Computed values

Formula, Space group, Case, Functional, Remark, Formation energy from the elements [eV per atom], lab value
rhombohedral LiAlPI, R3m, -, r2SCAN+D3(BJ), doubtful: it includes the strain energy of another functional's geometry, -0.25, -
trigonal ordered Hf0.5Zr0.5, P-3m1, -, DFT-LDA, doubtful: it includes the strain energy of another functional's geometry, 0.01, -
YRe2GeC, Cmcm, -, GGA-PBEsol, -, -0.29, -
Ti3CoNi2GeSi2, Pm, -, GGA-PBE, -, -0.74, -
orthorhombic ordered Sc0.625In0.375N, Cmm2, -, PET-MAD-S 1.6+D3(BJ) (machine-learned potential), -, -1.44, -
tetragonal Co3Ag, I4/mmm, -, PW91, doubtful: it includes the strain energy of another functional's geometry, 0.38, -
monoclinic B2NAs, C2/m, -, GGA-PBEsol, -, -0.13, -
3R-MoSe2, -, -, r2SCAN+rVV10, doubtful: it includes the strain energy of another functional's geometry, -0.74, "MoSe2 (P63/mmc): formation enthalpy -0.8091 eV/atom (powder, 298.15 K, fluorine-combustion calorimetry)"
orthorhombic Na6AuCuO4, Cmmm, -, GGA-PBE, -, -1.11, -
orthorhombic Pd2Pt4Ge3, Amm2, -, GGA-PBE, -, -0.44, -
monoclinic Ti5NbN6, C2/m, -, r²SCAN, doubtful: it includes the strain energy of another functional's geometry, -1.81, -
rhombohedral AgTaO3, R-3c, -, AM05, -, -2.04, -
monoclinic Ti3F6Br2Cl4, C2/m, -, r2SCAN+D3(BJ)-ATM, -, -2.66, -
orthorhombic Si2C, C2221, -, GGA-PBEsol, doubtful: it includes the strain energy of another functional's geometry, 0.34, -
hexagonal IrRh2Co9, P-62m, -, PET-OMat-S (machine-learned potential), -, 0.04, -
tetragonal Ga2Sc2P3N, I4/mmm, -, WC, doubtful: it includes the strain energy of another functional's geometry, -0.79, -
monoclinic In6Se5S, Cm, "2D form, thickness 1 layer", PBE+D3(BJ), -, -0.43, -
monoclinic Ca3MgCl8, C2/m, -, r2SCAN+rVV10, -, -2.62, -
CuAu-type NiPt, -, -, GGA-PBE, -, -0.10, "Pt0.5Ni0.5 (alloy, Fm-3m): formation enthalpy -9.264 kJ/mol (298 K, solid solution, from solid Pt and Ni)"
Al2SeS, P3m1, "sheet, 1 layer", PBE+D3(BJ), -, -0.73, -
cubic ordered Cd0.25Hg0.75Se, P-43m, -, WC, -, -0.33, -
ordered Hf0.5Zr0.5S2, -, 2D form, PET-MAD-S 1.6+D3(BJ) (machine-learned potential), -, -1.82, -
orthorhombic HfPtSi2, Pmn21, -, GGA-PBE, -, -0.61, -
trigonal ZrSiC2, P3m1, -, GGA-PBEsol, -, -0.04, -